Computed values

Experiment gives unstrained PtCo (P4/mmm) an ordered moment of 1.7 μB (powder, for Co, neutron diffraction). LDA gives PtCo (R-3m) (with the lattice vectors of PtRu) an electronic density of states near the Fermi level (within about 0.2 eV) of 1.227 states/eV per atom, a Fermi-surface average of v_F of 3.560 10⁵ m/s, a degree of spin polarisation around E_F of -67.22 % and a largest local magnetic moment (spin contribution) of 1.875 μB.

N12 gives antiperovskite Sr3SnO (Pm-3m) ([110], [001] shear strain component = +1.5%) a strain energy of 0.809 meV per atom and a tangential stress of 0.647 GPa.

DD-PBE0 predicts that vanadium pentafluoride (P4/n) has a theoretical VBM–CBM gap of 7.46 eV.

MACE-MPA-0 (machine-learned potential) gives Fe8Rh3Mn2Ni3 (Amm2) a K_0 of 149 GPa.

r2SCAN+D3(BJ) gives C16H11IS (P1) a formation enthalpy of -0.01 eV/atom.

PBEsol+SOC gives Rb2MgMnF6 (P4/mmm) (remark: not the ground state) a total magnetic moment per atom of 0.50 μB per atom.

MACE-MPA-0 (machine-learned potential) gives SrMg2As2O8 (P-3) a lowest Γ-point phonon frequency excluding acoustic modes (imaginary reported as negative) of 62.38 cm^-1.

r2SCAN gives In2GaBAs4 (I-42m) an a of 5.628 Å, a unit-cell parameter c of 11.50 Å, a density of 5.560 g/cm3 and a mean distance to the closest neighbouring atom of 2.301 Å.

PBEsol predicts that Al2GaP2As (I4mm) (biaxially strained by +1% in the (110) plane) has a cell volume per atom of 17.1 Å³/atom.

EV93 predicts that Y2ScInN4 (Pmmm) (remark: doubtful) has a ⟨ε_∞⟩ of 9.813 and a polarization-averaged long-wavelength refractive index of 3.133.

MACE-MPA-0 (machine-learned potential) predicts that MgMnSe2 (P4/mmm) (pressure: 2.5 GPa) (remark: not the ground state) has a cell volume per atom of 19.8 Å³/atom.

PBEsol gives LaLu5IrSe2 (Amm2) a cell volume per atom of 23.1 Å³/atom.

Measurements on AlAs (F-43m) find a smallest direct gap of 3.0 eV (300 K). GW (G0W0 from PBE) predicts that wurtzite AlAs (P63mc) has a theoretical minimum direct energy gap of 2.437 eV.

r2SCAN predicts that barium aluminum niobate (Fm-3m) (biaxially strained by +1% in the (111) plane) has a strain energy of 2.838 meV per atom and a mean in-plane normal stress in the tension-positive convention of 3.898 GPa.

AM05 predicts that PdTe2 (P-3m1) (+1.5% shear strain between [0001] and [1-100]) has an electronic density of states near the Fermi level (within about 0.2 eV) of 0.504 states/eV per atom, a Fermi-surface average of v_F of 6.329 10⁵ m/s, a strain energy of 0.269 meV per atom and a tangential stress of 0.326 GPa.

When unstrained Ga2S3 (Cc) is measured, the volume is 21.34 Å³/atom (294 K, diffraction). PBEsol gives gallium(III) sulfide (I41md) (under uniaxial strain of -1% in the [001] direction) a cell volume per atom of 24.1 Å³/atom.

PBEsol+DMFT gives Ti2NbCu6 (P6/mmm) (at 4.5 GPa) a maximum dynamically screened moment of a d shell in the paramagnetic state of 0.162 μB, a maximum instantaneous local moment of a d shell of 1.749 μB and a quasiparticle mass enhancement of 1.145.

MS-PBEl gives K2TlNbO4 (I-42m) (remark: doubtful) a hole effective mass (harmonic mean over directions) of 1.651 m0.

TASK predicts that ordered In0.5Ga0.375Al0.125As (P-4m2) (under uniaxial strain of +3% in the [110] direction) has a theoretical VBM–CBM gap of 0.89 eV.

r2SCAN predicts that Rh3Al4 (R-3m) has an a of 4.186 Å, a unit-cell parameter c of 20.21 Å, a density of 6.769 g/cm3 and a mean distance to the closest neighbouring atom of 2.514 Å.

PBEsol gives Fe13Ge3 (Pm-3m) (biaxially strained by -0.75% in the (001) plane) a density of 8.830 g/cm3, a mean distance to the closest neighbouring atom of 2.423 Å, a min. Fe–1NN distance of 2.411 Å, a longest Fe bond length in the first coordination shell of 2.456 Å and a strain along the (001) plane normal of 1.143 %.

AM05 predicts that Mn2RhSe4 (C2/m) (120° spin-spiral state) has a total magnetic moment per atom of 0.00 μB per atom.

r2SCAN+rVV10 gives Rh5RuAl6 (Cmmm) a formation enthalpy of -1.12 eV/atom.

PET-OMAD-S (machine-learned potential) gives InAl6P2As5 (Imm2) a formation enthalpy of -0.42 eV/atom.